Within GGA-PBEsol, LaMn2Ge2 (space group I4/mmm) (-3% isotropic strain within the (001) plane) is found to have a magnetic moment of 0.84 μB per atom. Experimentally, unstrained LaMn2Ge2 (I4/mmm) has a saturation moment per atom of 0.62 μB (single crystal, 0 K, magnetization).
pyrite-type HAlO2 (uniaxially strained by +1.6% along [001]) was studied in SevenNet-l3i5 (machine-learned potential), where its energy relative to the unstrained cell equals 1.876 meV/atom and its uniaxial stress, positive in tension equals 5.355 GPa.
Within PET-OMAD-S (machine-learned potential), CaC2-type SrC2 (uniaxially strained by -3% along [110]) (remark: without LO-TO splitting) is found to have a highest zone-center phonon of 1855 cm⁻¹. When unstrained SrC2 (I4/mmm) is measured, the highest zone-centre phonon is 1850 cm⁻¹ (powder).
ZrGe2SiO8 (space group Cmm2) was studied in GGA-PBEsol, where its volume equals 9.9 Å³ per atom.
Li5CrNi4O10 (space group R-3m) was studied in PBE+U, where its calculated gap between filled and empty bands at the mesh's k-points, which can be wider than the band gap (0 if under 0.1 eV) equals 0.00 eV.
GaAl3AsSb3 (space group Cm) was studied in GGA-PBEsol, where its density equals 4.459 g/cm³, its mean distance to the nearest neighbour equals 2.567 Å, its lattice constant a equals 14.15 Å, its lattice constant b equals 4.269 Å, its lattice constant c equals 7.398 Å and its β of the conventional cell equals 100.1 °.
MgGaAlSe4 (space group I-4) was studied in r²SCAN, where its formation energy equals -1.05 eV per atom.
Within PBE0@PBE, InGa3Al2N6 (space group P3m1) is found to have a calculated band gap of 2.84 eV.
VGeSi (space group F222) was studied in GGA-PBEsol, where its volume equals 13.4 Å³ per atom.
Within PBE+D3(BJ), Al4PAs3 (space group I-42m) is found to have a hole mass (harmonic mean over directions) of 0.269 m_e.
Within revPBE, NaPb2LaTi4O12 (space group P-42m) is found to have a calculated smallest direct gap of 1.813 eV.
Within LDA, InAlSb2 (space group P3m1) (uniaxially strained by +1% along [11-20]) is found to have a volume of 31.1 Å³ per atom.